Cd2SeTe in R3m | Stillinger-Weber (force field) | V/N 30.7 Å^3/atom
InScY6N8 in P2/m, (001)-plane biaxial strain: -0.5% | optB88-vdW | V/N 14.1 Å^3/atom
HfTiC2 in R-3m | DFT (r2SCAN) | V/N 11.3 Å^3/atom
AlAgCaLi in F-43m | DFT-PBEsol | V/N 19.2 Å^3/atom
Ga2O2Se in I4/mmm | SevenNet-0 (machine-learned potential) | V/N 13.6 Å^3/atom
Cr2BiLaO6 in R3, at 5 gigapascals | DFT-PBE | V/N 11.6 Å^3/atom
SnGe5Si2 in R3m | GFN1-xTB (tight binding) | V/N 24.6 Å^3/atom
NbTaLi2O6 in R3 | DFT-PBE | V/N 10.9 Å^3/atom
NbYBe2Si2 in P-3m1, (0001)-plane biaxial strain: +1% | DFT-PBEsol | V/N 14.8 Å^3/atom
BiCuCs2F6 in Fm-3m | MACE-MPA-0 (machine-learned potential) | V/N 19.9 Å^3/atom
InLa3 in P63/mmc | DFT-PBEsol | V/N 30.8 Å^3/atom; vs expt.: InLa3 (Pm-3m): volume = 32.88 Å³/atom (diffraction)
HfZrSe4 in C2/m | PBE+D3(BJ) | V/N 24.2 Å^3/atom
NbZrHf2O8 in P-4m2 | DFT (r2SCAN) | V/N 10.9 Å^3/atom
β-sodium disulfide in P63/mmc, (0001)-plane biaxial strain: -0.5% | DFT-PBE | V/N 22.7 Å^3/atom; vs expt.: unstrained NaS (R-3m): volume = 26.23 Å³/atom (diffraction)
Ga3Ni9C in P4/mmm, (001)-plane biaxial strain: +0.75% | DFT-PBE | V/N 11.4 Å^3/atom
MnTiPb2O6 in P4/mmm | CHGNet 0.3.0 (machine-learned potential) | V/N 12.2 Å^3/atom
cubic perovskite SrNbO3 in Pm-3m | optB86b-vdW | V/N 13.5 Å^3/atom; vs expt.: SrNbO3 (Pnma): volume = 13.07 Å³/atom (diffraction)
Mo2W3 in Fmmm | PET-MAD-S 1.6 (machine-learned potential) | V/N 15.9 Å^3/atom
CuPt-ordered GaAlAs2 in R3m, -0.75% uniaxial strain along [0001] | GFN1-xTB (tight binding) | V/N 22.7 Å^3/atom
hexagonal close-packed lead | DFT-PBEsol | V/N 29.6 Å^3/atom; vs expt.: volume = 29.31 Å³/atom (diffraction)
GeGa2Te4 in I-4m2 | MACE-MPA-0 (machine-learned potential) | V/N 28.1 Å^3/atom
cubic zirconium nitride, uniaxial strain ε = -1.6% along [001] | SevenNet-l3i5 (machine-learned potential) | V/N 12.2 Å^3/atom; vs expt.: unstrained ZrN (Fm-3m): volume = 11.99 Å³/atom (diffraction)
NiAs-type magnesium telluride | DFT-PBEsol | V/N 25.8 Å^3/atom; vs expt.: MgTe (P63mc): volume = 33.00 Å³/atom (diffraction)
MoTaSe2Te2 in P3m1 | PBE+D3(BJ) | V/N 22.8 Å^3/atom